At the DFT (PBEsol) level, cubic ReO3 [Pm-3m] (remark: without LO-TO splitting) shows a highest zone-center phonon frequency of 716 cm-1.
According to r2SCAN0, MoVTe4 [P-6m2] has a net magnetic moment of 0.17 μB/atom.
At the DFT (PBEsol) level, Ba2Mg3Si [R-3m] shows a lowest optical phonon at the zone centre (negative if imaginary) of 62.88 cm⁻¹, a resistivity from phonons at 300 K (in the basal plane) of 82.02 μΩ cm, a resistivity from phonons at 300 K (along c) of 31.89 μΩ cm, an electron-phonon coupling constant λ of 0.577 and an electrons' mean free path at 300 K of 3.888 nm.
At the DFT (PBEsol) level, Sc2InAlN4 [Cm] shows a mean electron effective mass of 0.53 m_e.
According to DFT (PBEsol), SrMgLa2 [Pmm2] has a Poisson's ratio (Hill average) of 0.292, a longitudinal speed of sound in a polycrystal of 2.824 km/s, a transverse speed of sound in a polycrystal of 1.531 km/s and an elastic Debye temperature of 155.9 K.
At the DFT (PBEsol) level, NaBiSSe [R3m] shows a lowest optical phonon at the zone centre (negative if imaginary) of 83.00 cm⁻¹, a mean electronic relative permittivity of 9.653, a mean lattice thermal conductivity at 300 K of 1.561 W/(m K), a lattice thermal conductivity across the c axis at 300 K of 1.913 W/(m K), a lattice thermal conductivity along the c axis at 300 K of 0.857 W/(m K) and a mean lattice thermal conductivity at 300 K with a single isotope of each element of 1.564 W/(m K).
At the TPSSh level, CaZn4Se5 [I-4m2] shows a theoretical band gap of 2.15 eV.
According to r2SCAN+D3(BJ), Hf3Zr2S6Se4 [P3m1] has a lowest optical phonon at the zone centre (negative if imaginary) of 12.88 cm⁻¹.
At the r2SCAN meta-GGA level, TaSi7C2Ge6 [Imm2] shows a formation energy of 0.47 eV/atom.
At the DFT (PBEsol) level, BaSr4N2Te2 [C2/m] (remark: without LO-TO splitting) shows a highest zone-center phonon frequency of 444 cm-1.
According to DFT (PBEsol), BaCdS2O8 [R-3] (on the lattice of BaMgS2O8) has a lowest optical phonon at the zone centre (negative if imaginary) of 94.11 cm⁻¹, a mean electronic relative permittivity of 3.105, a long-wavelength refractive index (mean over directions) of 1.762 and a birefringence (extraordinary less ordinary index) of -0.021.
According to DFT-LDA, In2PTe [P4/mmm] has a density of states within about 0.4 eV of the Fermi level of 0.288 states/eV per atom.
According to vdW-DF-C09, Ba5SrSSe3Te2 [Cm] (remark: doubtful: it includes the strain energy of another functional's geometry) has a formation energy of -2.16 eV/atom.
At the OFR2 level, FeCuB2 [Imm2] shows a volume of 9.1 Å³/atom.
At the HSE06 hybrid DFT level, NbNi2In [P4/mmm] (remark: doubtful: it includes the strain energy of another functional's geometry) shows a formation energy of -0.16 eV/atom.
At the r2SCAN meta-GGA level, Ni2AuCu [Cmmm] shows a net magnetic moment of 0.29 μB/atom.
At the HISS level, MgCd4Se2Te3 [R3m] shows a theoretical smallest direct gap of 1.534 eV.
At the DFT (PBEsol) level, Ba3Cu2O5 [Immm] shows an elastic Debye temperature of 355.2 K.
According to r2SCAN+D3(BJ), ordered WS1.5Te0.5 [P3m1] (-1% uniaxial strain along [11-20]) has a lowest optical phonon at the zone centre (negative if imaginary) of 24.91 cm⁻¹.
According to DFT (PBEsol), RhAgCu4 [F-43m] has a bulk modulus of 172 GPa.
According to vdW-DF3-opt2, W3NbGeSi7 [P4mm] has a formation energy of -0.33 eV/atom.
At the DFT (PBEsol) level, RbZnSb [F-43m] (remark: doubtful: the cell is unstable against strain in DFT) shows an elastic constant C11 of 74.90 GPa, an elastic constant C12 of 8.52 GPa and an elastic constant C44 of -9.03 GPa.
According to MACE-MPA-0 (machine-learned potential), WTi5 [R32] has a lowest optical phonon at the zone centre (negative if imaginary) of 52.57 cm⁻¹.
At the HSE06 hybrid DFT level, InAl2NAs2 [Cm] shows a theoretical band gap of 0.00 eV.
According to DFT (PBEsol), AlB2-type hafnium diboride (+0.75% biaxial strain in the (10-10) plane) has a volume of 9.9 Å³/atom. As measured, unstrained HfB2 (P6/mmm) has a volume of 9.90 Å³/atom (diffraction).
According to DFT-LDA, hexagonal Ni3In (-0.8% uniaxial strain along [1-100]) has a net magnetic moment of 0.12 μB/atom.
According to PBEsol0, CsSnCl3 [I4/mcm] (on the lattice of CsSnBr3) (remark: without LO-TO splitting) has a highest zone-center phonon frequency of 211 cm-1.
At the TPSS level, ordered Sn0.5Si0.5As [I-42d] shows a volume of 23.8 Å³/atom.
According to HSE06 hybrid DFT, KAu2SbSe4 [I-42m] has a density of states within about 0.2 eV of the Fermi level of 0.424 states/eV per atom.
At the WC level, InAl2As3 [Imm2] (-1.2% biaxial strain in the (001) plane) shows a theoretical band gap of 1.02 eV.
At the DFT (PBEsol) level, ScGaWO6 [P-31c] shows a formation energy of -2.43 eV/atom.
According to DD-r2SCANH, Ba2InPO6 [Fm-3m] (+2.25% biaxial strain in the (001) plane, other dimensions held) has a theoretical smallest direct gap of 2.606 eV.